DFT results

Hf2 Ni1 Si3 (Fmmm), Sn dopant on a Si site (site 1 of 2), 1/18 substitution by r2SCAN => cell length a 7.253 angstrom, b lattice parameter 7.742 angstrom, cell parameter along the c axis 13.40 angstrom, average bond length at the dopant site (3 nearest neighbors) 2.404 angstrom, change in average atomic volume 1.903 %
Ba1 F6 Ga1 Na1 (P312), neutral interstitial O, 27-atom simulation cell, with respect to the elemental phases by optB88-vdW (remark: doubtful: it includes the strain energy of another functional's geometry) => defect formation energy 1.93 eV
Li3 Mg1 O1 (R-3m) by LDA (VWN) => calculated VBM–CBM gap 0.00 eV
TaNb2W2Mo (Amm2), neutral Mo vacancy, 24-atom cell by r2SCAN => average outward displacement of the defect's nearest neighbors -0.044 angstrom, maximum atomic displacement in the host lattice 0.058 angstrom
ordered Ba₀.₅Sr₀.₅Te (R3m) by PBEsol => elastic Debye temperature θD 180.8 K
Bi1 Sc4 Se1 Te2 (P2/m), neutral Te vacancy (site 1 of 2), 32-atom supercell by r2SCAN+SOC => mean density of states in a window of roughly ±0.4 eV centred on EF 0.607 states/eV per atom
Mg1 Rh2 Ta1(100) surface (I4/mmm), film 4.2 angstroms in thickness by HISS => mean density of states in a window of roughly ±0.2 eV centred on EF 0.610 states/eV per atom
TaFe2Ni9 (P4/mmm), neutral Ni vacancy (site 3 of 4), 48-atom cell, from the pure elements by SevenNet-0 (machine-learned potential) => defect formation energy 1.27 eV
As1 Br2 Sb1 Sr4 (I-4m2) by HSE06 => D_calc 4.188 g/cc, mean nearest-neighbour distance 3.150 angstrom, cell length a 6.418 angstrom, cell parameter along the c axis 13.61 angstrom, average distance d_avg from Sb to the 6 nearest atoms 3.235 angstrom, average distance d_avg from As to the 6 nearest atoms 3.153 angstrom
GST124 (R3m), In dopant on a Sb site (site 2 of 2), 1/8 substitution by HISS+SOC => calculated maximum gap around the Fermi energy 0.239 eV, calculated energy of the lowest unoccupied state relative to the highest occupied state 0.239 eV
Cs1 I3 Ni1(10-10) surface (P6₃/mmc), film 20.5 angstroms in thickness by HSE06 (remark: not the ground state) => calculated VBM–CBM gap 2.49 eV [measured: bulk Cs1 I3 Ni1 (P63/mmc): optical gap = 1.47 eV (powder, diffuse reflectance)]
Al1 Fe1 Ge1 (I4mm), Sb dopant on a Ge site, 1/9 substitution by PBEsol+DMFT => largest screened d-shell local moment in the paramagnetic phase 0.808 μ_B, largest instantaneous d-electron local moment 1.801 μ_B